Computed values

Crystal  Space group  System  Method  Remark  Result  expt.
Fe3Pt2Co3  No. 115  biaxially strained by -0.5% in the (001) plane  PET-OMat-S (machine-learned potential)  -  volume 12.5 Å³/atom  -
La2NiSiO6  P4/mmm  -  GGA-PBE  -  formation energy -2.59 eV/atom  -
Ni6Ge2Si  No. 174  -  PET-OMat-S (machine-learned potential)  -  volume 11.7 Å³/atom  -
Pb2Zn2SeTe3  R3m  -  HSE  -  calculated band gap 1.25 eV  -
hexagonal diamond Si  No. 194  [1-100] axis strained uniaxially by -0.5%  modified Tersoff (force field)  -  energy relative to the unstrained cell 0.269 meV/atom; uniaxial stress, positive in tension -0.865 GPa  -
β-Ga2O3  No. 12  biaxially strained by +2% in the (001) plane  GGA-PBEsol  -  calculated smallest direct gap 1.494 eV  unstrained Ga2O3 (β, C2/m): smallest direct gap = 4.9 eV (ARPES)
FeCoB2  No. 31  -  GGA-PBE  -  volume 7.9 Å³/atom  -
TaNbSb2  Imm2  -  GGA-PBE  -  density 10.03 g/cm³; mean distance to the nearest neighbour 2.803 Å; lattice constant a 3.721 Å; lattice constant b 3.749 Å; lattice constant c 12.28 Å; mean distance from the Sb site to its 6 nearest neighbours 2.812 Å  -
Co2InSb  No. 4  at 4 GPa  PW91  doubtful  density of states within about 0.2 eV of the Fermi level 0.483 states/eV per atom  -
In2PAs  P-4m2  +4.5% shear strain between [001] and [100]  GGA-PBEsol  -  energy relative to the unstrained cell 6.383 meV/atom; shear stress 1.706 GPa  -
rock-salt NaF  Fm-3m  +2% uniaxial strain along [110], other dimensions held  GW (G₀W₀@PBE)  -  calculated band gap 10.21 eV  unstrained NaF (Fm-3m): band gap = 11.5 eV
CdZnSe2  No. 156  -  r²SCAN  -  mean electron effective mass 0.11 m_e  -